At the PBE level, cubic ordered K0.25Na0.75I [Pm-3m] shows a static dielectric constant of 11.
According to PET-OMAD-S (machine-learned potential), delafossite copper indium oxide [R-3m] (6 GPa) has a shear modulus (Hill average) of 28.67 GPa, a Young's modulus (Hill average) of 81.12 GPa, an elastic constant C11 of 197.6 GPa, an elastic constant C12 of 102.8 GPa, an elastic constant C13 of 133.0 GPa and an elastic constant C33 of 378.3 GPa.
At the rev-vdW-DF2 level, tetragonal titanium monoaluminide (TiAl) [I4_1/amd] shows a volume of 16 Å³ per atom.
At the WC level, Ta3Ag [Pm-3m] shows a formation energy of 0.3 eV per atom.
In experiments on unstrained NaRhO2 (R-3m), the volume is 10.75 Å³/atom (diffraction). According to PBEsol, O3-NaRhO2 (biaxially strained by +2% in the (0001) plane) has a volume of 11 Å³ per atom.
At the PET-OMAD-S (machine-learned potential) level, LuPd2Si2 [I4/mmm] shows a bulk modulus of 134 GPa.
According to PBE+D3, hexagonal close-packed magnesium metal (biaxially strained by +1% in the (0001) plane) has a lowest optical phonon at the zone centre (negative if imaginary) of 126.0 cm⁻¹.
According to PBEsol, cubic ordered SnSb0.25As0.75 [Pm-3m] (remark: doubtful: the cell and its end members may not have kept one structure) has an energy of mixing from SnAs and SnSb in the Fm-3m structure of 32.44 meV/atom.
According to PBEsol, tetragonal TiCoCu2 [P4mm] has a mean Fermi velocity of 2.680 10⁵ m/s, an elastic constant C11 of 201.5 GPa, an elastic constant C12 of 202.4 GPa, an elastic constant C13 of 127.1 GPa, an elastic constant C33 of 279.3 GPa and an elastic constant C44 of 68.77 GPa.
According to revPBE, Li5Mg3 [Cmmm] (remark: doubtful: it includes the strain energy of another functional's geometry) has an energy of mixing from Mg and Li in the P63/mmc structure of -40.27 meV/atom.
According to r2SCAN+D3(BJ), rhombohedral HfTiGe [R3m] has a volume of 19 Å³ per atom.
Experimentally, MgO (Fm-3m) has a volume of 9.34 Å³/atom (296 K, diffraction). At the MACE-MPA-0 (machine-learned potential) level, cubic magnesia (MgO) [Fm-3m] shows a volume of 10 Å³ per atom.
At the r2SCAN level, tetragonal ordered VTa0.5Nb0.5C2 [P4/mmm] shows a bulk modulus of 315 GPa.
According to PBE, rhombohedral zinc silicon nitride (ZnSiN2) [R3m] has a formation energy of -0.5 eV per atom.
At the PBEsol level, tetragonal ordered CdS0.5Te0.5 [P-4m2] shows an elastic constant C13 of 43.58 GPa, an elastic constant C33 of 60.21 GPa, an elastic constant C44 of 19.44 GPa, a Poisson's ratio (Hill average) of 0.365, a longitudinal speed of sound in a polycrystal of 3.581 km/s and a transverse speed of sound in a polycrystal of 1.653 km/s.
According to PBE+D3(BJ), rhombohedral calcium subnitride (Ca2N) [R-3m] has a density of states within about 0.2 eV of the Fermi level of 0.298 states/eV per atom and a mean Fermi velocity of 4.613 10⁵ m/s.